- rubidium potassium sulfide RbKS5 in Cm, P = 1.5 GPa: r²SCAN longest Rb–neighbour distance in the first coordination sphere 3.607 angstrom, dilatation ΔV/V -12.13 %
- Rb3K3TeS2Se3 in R3, -1.5% uniaxial strain along [1-100]: HLE17 calculated minimum direct energy gap 1.681 eV
- SiSn in Cm, at 3 GPa: GGA-PBEsol electronic DOS in a window of about ±0.2 eV centered on the Fermi energy 0.081 states/eV per atom
- InAlN2 in Pmn21, +1.6% uniaxial strain along [010]: DD-r²SCANH calculated E_g 2.43 eV [expt.: Al0.5In0.5N (alloy, wurtzite, P63mc): optical gap 2.56 eV (film, sputtered on sapphire, degenerate n-type 10^20-10^21 cm-3, Burstein-Moss shifted)]
- calcium zinc silicide CaZnSi in C2/m: N12 cell volume per atom 18.5 Å³/atom
- NbMoAl6 in P4/mmm: SOGGA cell volume per atom 15.2 Å³/atom
- Mo4Si3Ge in C2/m: LDA (remark: doubtful: it includes the strain energy of another functional's geometry) heat of formation -0.19 eV atom⁻¹
- ZnCN2 in I-42d: GGA-PBEsol a 8.786 angstrom, lattice constant c 5.395 angstrom, mass per unit volume 3.363 g/cc, average distance from each atom to its closest neighbor 1.414 angstrom [expt.: a = 8.805, c = 5.433 Å (single crystal, 293 K, single-crystal X-ray diffraction)]
- LaTiTaO6 in P-31c: DD-PBE0 calculated minimum direct energy gap 5.743 eV
- Sc2RuPt intermetallic in P4/mmm, +3% biaxial strain parallel to (100): r²SCAN (remark: without LO-TO splitting) top zone-centre optical mode 305 cm^-1
- MoCa2SeO8 in I-4: GGA-PBEsol polycrystalline shear modulus in the Voigt-Reuss-Hill approximation 39.58 GPa, VRH Young's modulus 103.0 GPa, highest zone-center phonon frequency of the computed cell 875.9 cm^-1, ΔH_mix relative to CaMoO4 (I41/a) and CaSeO4 (I41/a) -4.041 meV atom⁻¹, Voigt-Reuss-Hill Poisson ratio ν_VRH 0.301, longitudinal wave velocity of the polycrystalline aggregate 5.734 km s⁻¹
- Ca2HfZrSbP3 in Pm, -0.5% biaxial strain in the (001) plane: r²SCAN longest Hf–neighbour distance in the first coordination sphere 2.879 angstrom, out-of-plane strain ε_⊥ for the (001) orientation 0.393 %